| formula | space group | system | theory | remark | result | experiment |
|---|---|---|---|---|---|---|
| Ru2PtCuAl2 | P4/mmm | - | SevenNet-0 (machine-learned potential) | without LO-TO splitting | ω_max(Γ) 370 cm-1 | - |
| NaSb | P21/c, No. 14 | -1.5% uniaxial strain along [100] | PBE | - | volume 30.2 Å3/atom | unstrained NaSb (P21/c): volume = 29.80 Å³/atom (diffraction) |